Computed values

Task: estimate the PBEsol+D3(BJ) result for cinnabar mercuric telluride(10-10) surface in No. 152 (13.7-Å-thick slab).
Answer: electron affinity 3.95 eV
As measured, HgTe (F-43m) has an electron affinity of 5.5 eV.

Q: What does DFT-PBE give for SnSiGe₂(11-20) surface in No. 160 (d_slab = 6.2 Å, hydrogen termination)?
A: The electron affinity is 3.39 eV.

Q: What does DFT-r2SCAN give for wurtzite indium(III) arsenide(11-20) surface (8.6-Å-thick slab)?
A: The electron affinity is 3.95 eV.
In experiments on InAs (F-43m), the electron affinity is 4.9 eV (300 K).

Q: What does HSE06@PBE give for the (010) surface of M'-YTaO4 in P2/c (10.8 Å film)?
A: The electron affinity is 2.78 eV.

Task: estimate the DFT (LDA) result for NaCl-type calcium telluride(110) surface (4.5-Å-thick slab).
Answer: electron affinity 2.80 eV
Experimentally, CaTe (Fm-3m) has an electron affinity of 3.53 eV (temperature dependence of conductivity and thermionic emission).

Q: What does HSE03 give for Al₂PAs(11-20) surface in No. 160 (3.9-Å-thick slab)?
A: The electron affinity is 3.58 eV.

Task: estimate the DFT-PBEsol result for a (010) slab of hafnium orthosilicate (HfSiO₄) in No. 65 (9.8-Å-thick slab).
Answer: electron affinity 5.82 eV

Q: What does DFT-PBEsol give for a (010) slab of silver(I) sulfide (Ag₂S) in No. 63 (13.9-Å-thick slab)?
A: The electron affinity is 4.68 eV.
When Ag2S (P21/c) is measured, the electron affinity is 3.66 eV.